Simulation summary

Crystal	Symmetry	System	Functional	Remark	Result	experiment
AgGaSe$_2$	No. 156	-	r²SCAN	-	formation energy -0.4 eV/atom	AgGaSe2 (I-42d): formation enthalpy = -239.4 kJ/mol (298 K, EMF)
AgSbSeS	R3m	-	PET-OMAD-S (machine-learned potential)	-	elastic modulus C$_{44}$ 23.79 GPa; ν (Hill average) 0.362; v$_L$ (polycrystal) 3.841 km/s; aggregate shear-wave velocity V$_S$ 1.787 km/s; elastic-constant Debye temperature T$_D$ 215.6 K	-
CaAg2	P6/mmm	-	PBEsol	-	average volume per atom 23 A^3/atom	CaAg2 (Imma): volume = 23.05 Å³/atom (diffraction)
Ba$_2$AgAu$_4$Sb$_3$	No. 115	+1.5% uniaxial strain along [110]	MACE-MPA-0 (machine-learned potential)	-	average volume per atom 27 A^3/atom	-
TiAl$_3$Cu$_{12}$	No. 42	+1% uniaxial strain along [100]	optPBE-vdW	-	DOS near E$_F$ (about ±0.4 eV) 0.325 states/eV per atom	-
SrAg$_2$GeS$_2$Se$_2$	No. 1	P1 order with 50% unlike pairs	HSE06	-	average volume per atom 24 A^3/atom	-
Y$_2$Co$_4$Si$_3$P	No. 99	+1% uniaxial strain along [110]	r²SCAN	-	avg. transverse strain ε$_T$ -0.244 %	-
cubic Ba2BiTaO6	Fm-3m	at 5 GPa	WC	-	theoretical VBM–CBM gap 2.4 eV	Ba2BiTaO6 (R-3): band gap = 3.2 eV (film, 40 nm, optical absorption)
SrFeCr$_2$O$_8$	No. 164	+2% uniaxial strain along [11-20], other dimensions held	mTASK	-	DOS near E$_F$ (about ±0.4 eV) 0.268 states/eV per atom; spin polarization near E$_F$ -99.96 %; highest spin moment of any atom 4.130 μ_B	-
ZrNb2MoB4	R-3m	-	PBEsol	-	DOS near E$_F$ (about ±0.2 eV) 0.271 states/eV per atom	-
Li2Ba7Cd2P12O40	P-1	-	MACE-MPA-0 (machine-learned potential)	-	formation energy -2.7 eV/atom	-
Bi2S3O10	C2/c	-	PBEsol	-	m$_e$* 1.32 m0	-
Mg$_3$Sn$_2$ZnO$_6$	No. 99	at 6 GPa	LDA	-	hole conductivity effective mass (directional harmonic mean) 1.638 m0	-
ErPS$_4$	No. 141	-	MACE-MPA-0 (machine-learned potential)	-	frequency of the lowest Γ-point optical mode (negative values denote imaginary frequencies) -33.65 cm^-1	-
Pt$_5$NiAg$_4$	No. 123	-	PBEsol+DMFT	-	largest persistent d-electron local moment in the paramagnet 0.451 μ_B; largest equal-time local magnetic moment of any d shell 1.091 μ_B; quasiparticle mass renormalization 1.314	-
InSnO$_3$	No. 162	-	SevenNet-0 (machine-learned potential)	-	frequency of the lowest Γ-point optical mode (negative values denote imaginary frequencies) 85.29 cm^-1	-
Y$_4$PdPtN$_4$	No. 65	-	r²SCAN	-	formation energy -1.6 eV/atom	-
As$_2$S$_2$Se	No. 166	-	r2SCAN+D3(BJ)	-	crystallographic density D$_x$ 4.612 g/cc; mean nearest-neighbour distance 2.550 Å; a 3.656 Å; lattice parameter c 27.33 Å; mean distance between the arsenic site and the 3 closest atoms 2.496 Å	-
InAl$_5$PSb$_5$	No. 156	-	PBEsol	-	Voigt–Reuss–Hill shear modulus 27.40 GPa; E$_{VRH}$ 70.41 GPa; elastic modulus C$_{11}$ 94.07 GPa; elastic modulus C$_{12}$ 37.10 GPa; elastic modulus C$_{13}$ 30.32 GPa; elastic modulus C$_{33}$ 107.0 GPa	-
BaSrPbF$_6$	No. 44	-2% uniaxial strain along [100]	PBEsol	-	theoretical lowest direct band-gap energy E$_{dir}$ 5.157 eV	-
4H-GaSe	-	+3.6% shear strain between [11-20] and [0001]	HSE06+D3	-	mean nearest-neighbour distance 2.453 Å; shortest Se–neighbor distance in the first coordination shell 2.456 Å; largest Se–ligand distance in the first coordination shell 2.459 Å	-
MgCo2BiO6	R3	-	PBEsol	-	average volume per atom 10 A^3/atom	-
CsTlIn$_2$ICl$_3$	No. 1	P1 order with 45% unlike pairs	PBEsol	-	m$_e$* 0.77 m0	-
C$_{14}$H$_8$Se$_2$	No. 14	at 6 GPa	evGW@r2SCAN	-	theoretical lowest direct band-gap energy E$_{dir}$ 3.925 eV	-
TaSi$_3$C$_2$Ge$_2$	No. 115	-	HSE06	-	theoretical VBM–CBM gap 0.0 eV	-
Cs2TaOBr5	I4mm	at 3 GPa	PET-MAD-S 1.6 (machine-learned potential)	-	average volume per atom 29 A^3/atom	-
RbSr2BiO5	Immm	-	LAK	doubtful	hole conductivity effective mass (directional harmonic mean) 2.653 m0	-
V$_2$Pt$_3$	No. 139	-	SCAN	-	theoretical VBM–CBM gap 0.0 eV	-
BaSrCo4P8	P4/mmm	at 3 GPa	r²SCAN	-	DOS near E$_F$ (about ±0.4 eV) 0.541 states/eV per atom	-
Tl$_2$NbSCl$_5$	No. 107	-	LDA	-	theoretical lowest direct band-gap energy E$_{dir}$ 1.791 eV	-
Cu$_2$CdPbSeS$_3$	No. 1	-	r²SCAN	-	average volume per atom 23 A^3/atom	-
MgLi2SiS4	Aem2	-	PET-OMat-S (machine-learned potential)	-	formation energy -1.0 eV/atom	-